DFT results

When NiCu3 (Pm-3m) is calculated with DFT (r2SCAN), the computed Eg is 0.00 eV. Measurements on Cu0.75Ni0.25 (alloy, Fm-3m) find a band gap of 0 eV (metallic, no gap).
When Zn₁₁I₂O₁₈ (#147) is calculated with hybrid DFT (HSE06), the computed Eg is 2.31 eV.
When RhSn₁₀Ge₄SbO₃₂ (#8) is calculated with hybrid DFT (HSE06), the computed Eg is 1.62 eV.
When GeSiSb2As2 (Pnma) is calculated with DFT (r2SCAN), the computed Eg is 1.31 eV.
When ordered TiSn₀.₁₂₅Si₁.₈₇₅O₆ (#1) is calculated with r²SCANh, the computed Eg is 4.80 eV.
When Li₂MgSiTe₄ (#7) is calculated with hybrid DFT (HSE06), the computed Eg is 2.52 eV.
We ran r²SCAN+U on FeIr(BO3)2 (R-3) and found that its computed Eg is 0.96 eV.
When Ga₃BAs₄ (#121) is calculated with DD-r²SCANH with spin-orbit coupling, the computed Eg is 1.48 eV.
We ran DFT (r2SCAN) on V13S27 (P-1) and found that its computed Eg is 0.00 eV.
When KScTe₂ (#141) is calculated with DFT (r2SCAN), the computed Eg is 1.00 eV.
We ran DFT (r2SCAN) on ThHf₂N₄ (#63) and found that its computed Eg is 0.00 eV.
When orthorhombic GeS (#62) is calculated with hybrid DFT (HSE06), the computed Eg is 1.06 eV. Experiment gives it a band gap of 1.8 eV (orthorhombic).
We ran G0W0 with spin-orbit coupling on LiAl3As2Se2 (P-4m2) and found that its computed Eg is 3.14 eV.
When PdMo13S26 (R3) is calculated with r²SCAN+rVV10, the computed Eg is 0.94 eV.
When Zn₂InAsSe₂ (#44) is calculated with DD-r²SCANH with spin-orbit coupling, the computed Eg is 1.65 eV.
We ran DFT (r2SCAN) on Sm2Ti2O7 (P21) (remark: 4f levels left out) and found that its computed Eg is 3.43 eV. In the lab, Sm2Ti2O7 (Fd-3m) shows a band gap of 3.5 eV.
When IrSiS (#14) is calculated with hybrid DFT (HSE06), the computed Eg is 0.52 eV.
When Ba2OsO6 (I4/m) (no spin) is calculated with DFT (r2SCAN), the computed Eg is 1.44 eV.
When TmCuO₂ (#166) is calculated with hybrid DFT (HSE06) (remark: 4f levels left out), the computed Eg is 3.96 eV.
We ran DFT (r2SCAN) on In₂Se₃ (#160) and found that its computed Eg is 0.97 eV. When it is measured, the band gap is 1.25 eV (alpha (3R), rhombohedral layered, 300 K, scanning tunnelling spectroscopy).
We ran hybrid DFT (HSE06) on ordered In₀.₈₇₅Al₀.₁₂₅Sb (#216) and found that its computed Eg is 0.59 eV.
When MgAl₂SiN₄ (#31) is calculated with hybrid DFT (HSE06), the computed Eg is 5.69 eV.
We ran hybrid DFT (HSE06) on Ba₂Ag₂O₅ (#55) and found that its computed Eg is 0.28 eV.
When LiMgAl₂ (#139) is calculated with DFT (r2SCAN), the computed Eg is 0.00 eV.
When normal spinel Mg₂TiO₄ is calculated with hybrid DFT (HSE06), the computed Eg is 6.40 eV.
We ran DFT (PBEsol) on ZrN (#194) and found that its computed Eg is 0.00 eV. Measurements on ZrN (Fm-3m) find a band gap of 0 eV (a metal, no gap).
We ran DD-r²SCANH on Al₃BN₄ (#121) and found that its computed Eg is 5.19 eV.
We ran r²SCANh on Si39C41 (C2) and found that its computed Eg is 2.16 eV.
We ran hybrid DFT (HSE06) on La₂Ti₃O₉ (#165) and found that its computed Eg is 3.65 eV.
When La₃YO₆ (#148) is calculated with hybrid DFT (HSE06), the computed Eg is 5.38 eV.
When layered perovskite BaLa₂In₂O₇ is calculated with hybrid DFT (HSE06), the computed Eg is 4.10 eV.
When CdIn₂GeN₄ (#31) is calculated with hybrid DFT (HSE06), the computed Eg is 1.40 eV.